Calculated properties

Task: estimate the MACE-MPA-0 (machine-learned potential) result for Ta2Sn (I4/mmm, no. 139) (remark: without LO-TO splitting).
Answer: top zone-centre optical mode 165 cm^-1

Q: What does LDA give for BaAs2Sb (C2/m, no. 12) (remark: without LO-TO splitting)?
A: The top zone-centre optical mode is 232 cm^-1.

Q: What does HSE06 give for La2PtS (R-3m, no. 166) (with the lattice vectors of La2PtSe) (remark: without LO-TO splitting)?
A: The top zone-centre optical mode is 184 cm^-1.

Task: estimate the optPBE-vdW result for infinite-layer SrCuO2 (P4/mmm) (-0.8% biaxial strain in the (001) plane) (remark: without LO-TO splitting).
Answer: top zone-centre optical mode 510 cm^-1
As measured, unstrained SrCuO2 (Cmcm) has a highest zone-centre phonon of 580 cm⁻¹ (single crystal, polarized far-infrared reflectivity fit).

Q: What does PET-MAD-S 1.6 (machine-learned potential) give for LuNbS4 (P2/c, no. 13) (remark: without LO-TO splitting)?
A: The top zone-centre optical mode is 445 cm^-1.

Task: estimate the r2SCAN result for Sc6AlGaSi4 (C2/m, no. 12) (biaxially strained by -1.6% in the (001) plane) (remark: without LO-TO splitting).
Answer: top zone-centre optical mode 408 cm^-1

Q: What does PBEsol give for Ag2CdSiSe4 (I-42m) (-1% uniaxial strain along [001]) (remark: without LO-TO splitting)?
A: The top zone-centre optical mode is 398 cm^-1.

Task: estimate the LDA result for Rb4OSe (P4/mmm) (remark: without LO-TO splitting).
Answer: top zone-centre optical mode 209 cm^-1

Task: estimate the BEEF-vdW result for MoAs2 (P-6m2, no. 187) (remark: without LO-TO splitting).
Answer: top zone-centre optical mode 296 cm^-1

Task: estimate the MACE-MPA-0 (machine-learned potential) result for YLuCuO2 (I4mm, no. 107) (remark: without LO-TO splitting).
Answer: top zone-centre optical mode 492 cm^-1

Task: estimate the r2SCAN result for Sc2PbSnO6 (R3, no. 146) (ε_biax = +3% in the (0001) plane, all other strains zero) (remark: without LO-TO splitting).
Answer: top zone-centre optical mode 609 cm^-1

Q: What does PBEsol give for InGa5Bi6 (P3m1, no. 156) (with the lattice vectors of InGa5Sb6) (remark: without LO-TO splitting)?
A: The top zone-centre optical mode is 205 cm^-1.

Task: estimate the r2SCAN result for ZrCrN (P4/nmm, no. 129) (remark: without LO-TO splitting).
Answer: top zone-centre optical mode 541 cm^-1

Q: What does HSE12s give for fluorite-type PtAl2 (Fm-3m, no. 225) (uniaxial [001] strain of -1.2%) (remark: without LO-TO splitting)?
A: The top zone-centre optical mode is 309 cm^-1.

Q: What does rigid-ion Morse (force field) give for CaAl2O4 (P21/m, no. 11) (remark: without LO-TO splitting)?
A: The top zone-centre optical mode is 841 cm^-1.

Q: What does PBEsol give for Zn2CdHgS3Se (Amm2, no. 38) (remark: without LO-TO splitting)?
A: The top zone-centre optical mode is 300 cm^-1.